Calculated properties

[LDA] tetragonal BaTiO3 [P4mm], -3% biaxial strain in the (100) plane (remark: doubtful): atomic volume = 11.8 Å3/atom; vs measured: unstrained BaTiO3 (P4mm): volume 12.86 Å³/atom (diffraction)
[PBEsol] WAsBr [P3m1, No. 156]: N(E) within ~0.4 eV of EF = 0.447 states/eV per atom
[PBEsol] Ge2TiSnO6 [P4mm]: theoretical E_gap = 1.07 eV
[PBEsol] SnPbSTe [R3m, No. 160], (0001) in-plane biaxial strain of +2.4%: strain along the (0001) plane normal = -2.674 %
[PBEsol] Zr3Si3N8 [Pm, No. 6]: atomic volume = 13.3 Å3/atom
[PBE+D3] Sb2Se2Te [R-3m], +1% biaxial strain in the (0001) plane: strain energy Es = 1.637 meV per atom, mean biaxial stress (tension positive) = 0.750 GPa
[PET-OMat-S (machine-learned potential)] Ni2Ge [Pnma], +6.75% shear strain between [010] and [001]: strain energy Es = 7.554 meV per atom, shearing stress (τ) = 2.962 GPa
[r2SCAN] NiPtIr2Si4 [Pm, No. 6], (100) in-plane biaxial strain of -2%: longest Ir–neighbour distance in the first coordination sphere = 2.878 Å, strain along the (100) plane normal = 1.470 %
[r2SCAN] CuCo8NbTi2 [Pmm2, No. 25], (001) in-plane biaxial strain of +2% (remark: doubtful): strain energy Es = 10.20 meV per atom
[RPBE] ordered Mg0.5Cd0.5Se [R3m, No. 160]: atomic volume = 30.0 Å3/atom
[revPBE] Nb2Mo2S5Se3, sheet, +2% biaxial strain in its plane: N(E) within ~0.2 eV of EF = 0.522 states/eV per atom
[PBE+U] grattarolaite (Fe3PO7): magnetic moment per atom = 0.00 μB/atom